{"compound": "elpasolite caesium silver antimony chloride", "system": "+1.5% biaxial strain in the (001) plane", "method": "HSE06@PBE", "theoretical direct gap Eg,dir [eV]": 3.273}
{"compound": "indium(II) sulfide", "space_group": "R3m", "expt.": "InS (orthorhombic, Pnnm): smallest direct gap = 2.58 eV (single crystal, 10 K, optical absorption)", "method": "PBE+D3+SOC", "theoretical direct gap Eg,dir [eV]": 0.794}
{"compound": "β-Hg2MoO4", "space_group": "P21/c", "system": "+0.8% uniaxial strain along [001]", "method": "HSE06@PBE", "theoretical direct gap Eg,dir [eV]": 2.921}
{"compound": "Sc3GaN4", "space_group": "R-3m", "system": "-3.6% biaxial strain in the (0001) plane", "method": "PBE", "theoretical direct gap Eg,dir [eV]": 1.231}
{"compound": "CsAg3O2", "space_group": "P-3m1", "system": "+1.6% biaxial strain in the (0001) plane, other dimensions held", "method": "HSE06@PBE", "theoretical direct gap Eg,dir [eV]": 2.647}
{"compound": "Ga2AlAs3", "space_group": "P3m1", "method": "HSE06@PBE", "theoretical direct gap Eg,dir [eV]": 1.538}
{"compound": "tripotassium arsenide", "space_group": "Fm-3m", "method": "HSE06", "theoretical direct gap Eg,dir [eV]": 1.393}
{"compound": "strontium hafnium oxide", "space_group": "Pm-3m", "system": "on the lattice of SrTiO3", "expt.": "SrHfO3 (Pnma): band gap = 6.1 eV (film, spectroscopic ellipsometry)", "method": "GW (G₀W₀@LDA)", "theoretical direct gap Eg,dir [eV]": 6.160}
{"compound": "tetragonal barium metatitanate", "system": "at 8 GPa", "expt.": "BaTiO3 (tetragonal, P4mm) at ambient pressure: smallest direct gap = 3.13 eV (single crystal, 298 K, from k^2 extrapolation, optical absorption edge)", "method": "PBE", "theoretical direct gap Eg,dir [eV]": 2.176}
{"compound": "zirconium titanate", "space_group": "P4/nbm", "expt.": "ZrTiO4 (alloy, Pbcn): band gap = 3.65 eV (diffuse reflectance at room temperature)", "method": "PBE", "theoretical direct gap Eg,dir [eV]": 2.972}
{"compound": "Hf3Zr3N4O6", "space_group": "Cm", "system": "+2.25% shear strain between [001] and [100]", "method": "HSE06@PBE", "theoretical direct gap Eg,dir [eV]": 4.430}
{"compound": "K2TaNbO6", "space_group": "P4/mmm", "system": "at 8 GPa", "method": "HSE06@PBE", "theoretical direct gap Eg,dir [eV]": 3.952}
{"compound": "α-selenium(I) bromide", "system": "at 4 GPa", "method": "rev-vdW-DF2", "theoretical direct gap Eg,dir [eV]": 1.095}
{"compound": "Ba7CaZr8O24", "space_group": "Pm-3m", "method": "HSE06@PBE", "theoretical direct gap Eg,dir [eV]": 5.006}
{"compound": "thortveitite-type In2Ge2O7", "space_group": "C2/m", "system": "+1% uniaxial strain along [010]", "expt.": "unstrained In2Ge2O7 (C2/m): band gap = 4.43 eV", "method": "TPSS", "theoretical direct gap Eg,dir [eV]": 2.212}
{"compound": "BiSbTe3", "space_group": "R3m", "system": "+1.5% uniaxial strain along [11-20]", "method": "HSE06", "theoretical direct gap Eg,dir [eV]": 0.283}
{"compound": "Al5As4Sb", "space_group": "I-4m2", "system": "+1% biaxial strain in the (001) plane", "method": "revPBE", "theoretical direct gap Eg,dir [eV]": 1.234}
{"compound": "Pb2ZrSnO6", "space_group": "Pmm2", "method": "PBEsol+U", "theoretical direct gap Eg,dir [eV]": 2.184}
{"compound": "zinc-blende SnC", "space_group": "F-43m", "method": "WC", "remark": "doubtful: the pseudopotential, basis or grid may have caused an error", "theoretical direct gap Eg,dir [eV]": 1.763}
{"compound": "Rb3Cl2Br", "space_group": "P-6m2", "method": "HSE06@PBE", "theoretical direct gap Eg,dir [eV]": 5.351}
{"compound": "Ga2TeSe", "space_group": "R3m", "system": "-0.5% biaxial strain in the (0001) plane", "expt.": "GaTe0.5Se0.5 (alloy, monoclinic, C2/m): band gap = 1.8 eV (nanostructure, photoluminescence)", "method": "HSE06@PBE", "remark": "doubtful: the step to a band edge, which was taken from another method's bands, may not hold here", "theoretical direct gap Eg,dir [eV]": 0.761}
{"compound": "cubic BaZrO3", "space_group": "Pm-3m", "system": "-2.4% uniaxial strain along [110]", "expt.": "unstrained BaZrO3 (cubic perovskite, Pm-3m): smallest direct gap = 4.89 eV (UV-visible transmittance)", "method": "PBEsol", "theoretical direct gap Eg,dir [eV]": 3.124}
{"compound": "Ba2CuO2Cl", "space_group": "R-3m", "method": "HSEsol", "theoretical direct gap Eg,dir [eV]": 3.866}
{"compound": "cubic lanthanum aluminium oxide", "space_group": "Pm-3m", "expt.": "LaAlO3 (R-3c): band gap = 5.6 eV (single crystal, optical measurement)", "method": "TASK", "theoretical direct gap Eg,dir [eV]": 4.951}